{"formula": "CeFeGe3", "sg": "I4mm", "case": "+2% uniaxial strain along [001]", "xc": "CHGNet 0.3.0 (machine-learned potential)", "energy difference ΔE with respect to the unstrained lattice [meV per atom]": 1.112, "uniaxial normal stress (compression negative) [GPa]": 0.980}
{"formula": "Sn₂Bi₂S₅", "sg": "Cm", "xc": "N12", "volume [Å^3/atom]": 27}
{"formula": "Hf5ZrGa3N3", "sg": "Cm", "xc": "HSE06", "N(E) within ~0.4 eV of E_F [states/eV per atom]": 0.284, "enthalpy of mixing ΔH_mix from the R3m end members Hf₂GaN and Zr₂GaN [meV per atom]": 0.493}
{"formula": "In₂Ga₂SbAs₃", "sg": "P3m1", "xc": "r2SCAN", "N(E) within ~0.2 eV of E_F [states/eV per atom]": 0.020}
{"formula": "scheelite-type YVO₄", "xc": "HSE06", "calculated VBM–CBM gap [eV]": 4.5, "experiment": "YVO4 (I41/amd): band gap = 3.7 eV (host lattice of activated phosphor)"}
{"formula": "MgPbAsP", "sg": "I2₁2₁2₁", "xc": "r2SCAN", "density ρ [g/cc]": 5.040, "mean nearest-neighbor separation [Å]": 2.588, "lattice parameter a [Å]": 6.008, "cell length b [Å]": 6.103, "c-axis length [Å]": 12.13, "average nearest-neighbor distance at the 4-coordinate Pb site [Å]": 2.667}
{"formula": "BaGa₂S₂Se₂", "sg": "Cccm", "xc": "AK13", "hole effective mass (harmonic mean over directions) [m0]": 0.999}
{"formula": "TiNbMoCu", "sg": "F-43m", "xc": "r2SCAN", "density ρ [g/cc]": 8.031, "mean nearest-neighbor separation [Å]": 2.722, "lattice parameter a [Å]": 6.286, "average nearest-neighbor distance at the 8-coordinate Cu site [Å]": 2.722}
{"formula": "FeB-type LaSi", "xc": "r2SCAN", "volume [Å^3/atom]": 26, "experiment": "volume = 25.16 Å³/atom (diffraction)"}
{"formula": "La₂AgIn₃", "sg": "P3m1", "xc": "r2SCAN", "remark": "without LO-TO splitting", "maximum zone-center phonon frequency (no LO-TO splitting) [cm⁻¹]": 153}
{"formula": "MgSnCl₆", "sg": "R-3", "xc": "PBEsol", "m_e* [m0]": 0.64}
{"formula": "MgIrAgAl", "sg": "F-43m", "case": "on the lattice of MgIrRhAl", "xc": "r2SCAN", "ρ(300 K) [μΩ cm]": 4}
{"formula": "CaZnO₂", "sg": "P3₁21", "xc": "HISS", "calculated VBM–CBM gap [eV]": 4.9}
{"formula": "CaSeO₄", "sg": "I4₁/a", "xc": "HSE06", "calculated VBM–CBM gap [eV]": 5.6}
{"formula": "Ga₂GeSe", "sg": "I-42d", "xc": "r2SCAN", "remark": "doubtful", "static k value": 16}
{"formula": "CaLaRu₂Sn₂", "sg": "P4mm", "xc": "MACE-MPA-0 (machine-learned potential)", "lowest q = 0 optical phonon frequency ν_opt (minus sign if imaginary) [cm⁻¹]": 73.00}
{"formula": "Mg₂VN₃", "sg": "C2/c", "xc": "r2SCAN", "E_form [eV/atom]": -1.1}
{"formula": "CsInRuH₆", "sg": "P312", "xc": "HSE06", "E_form [eV/atom]": -0.2}
{"formula": "SrTiO3", "sg": "P21/m", "case": "-1.5% uniaxial strain along [001]", "xc": "PBEsol", "energy difference ΔE with respect to the unstrained lattice [meV per atom]": 0.696, "uniaxial normal stress (compression negative) [GPa]": -0.894}
{"formula": "Pb₂PtSeS₂", "sg": "C2/c", "xc": "r2SCAN", "E_form [eV/atom]": -0.4}
{"formula": "AgPbF₆", "sg": "P-1", "case": "on the lattice of AgSnF6", "xc": "TASK", "N(E) within ~0.2 eV of E_F [states/eV per atom]": 0.554}
{"formula": "Rh₄As₄Te₃S", "sg": "Cm", "xc": "r2SCAN+D3(BJ)-ATM", "volume [Å^3/atom]": 20}
{"formula": "HfV3Ru4", "sg": "P4/mmm", "xc": "MACE-MPA-0 (machine-learned potential)", "volume [Å^3/atom]": 14}
{"formula": "MnCo₂Pb₃", "sg": "Cmmm", "case": "on the lattice of MnCo2Sn3", "xc": "PBEsol", "calculated VBM–CBM gap [eV]": 0.0}
{"formula": "LaMgSi", "sg": "I4₁md", "xc": "r2SCAN", "calculated VBM–CBM gap [eV]": 0.0}
{"formula": "MgZr3Zn2NiAl2", "sg": "Amm2", "xc": "r2SCAN", "remark": "doubtful", "ρ(300 K) [μΩ cm]": 95}
{"formula": "TeO3", "sg": "R-3c", "case": "-3% biaxial strain in the (0001) plane", "xc": "r2SCAN", "remark": "doubtful: two programs disagree under PBEsol", "κ_l,avg (300 K) [W/(m·K)]": 69.00, "in-plane (⊥ c) lattice thermal conductivity at 300 K [W/(m·K)]": 57.79, "κ_L,c(300 K) [W/(m·K)]": 91.43, "κ_l,avg (300 K, no isotope scattering) [W/(m·K)]": 71.97}
{"formula": "CdZn₃S₂Se₂", "sg": "Amm2", "xc": "PBEsol", "remark": "without LO-TO splitting", "maximum zone-center phonon frequency (no LO-TO splitting) [cm⁻¹]": 301}
{"formula": "LaSi₂", "sg": "P6/mmm", "xc": "r2SCAN+SOC", "E_form [eV/atom]": -0.7, "experiment": "LaSi2 (I41/amd): formation enthalpy = -44.4 kcal/mol, or -0.642 eV/atom (298 K)"}
{"formula": "Mn₆Al₂GaSi₃", "sg": "Immm", "xc": "LDA", "net magnetization [μB per atom]": 0.9}
{"formula": "As₂S₃", "sg": "Pnma", "xc": "HSE06+D3(BJ)", "calculated VBM–CBM gap [eV]": 1.8, "experiment": "As2S3 (amorphous): optical gap = 2.26 eV (298 K, photon energy where absorption coefficient is 100 cm-1)"}
{"formula": "C₂SiGe₃", "sg": "Cm", "xc": "HSE06", "remark": "doubtful: it includes the strain energy of another functional's geometry", "E_form [eV/atom]": 0.5}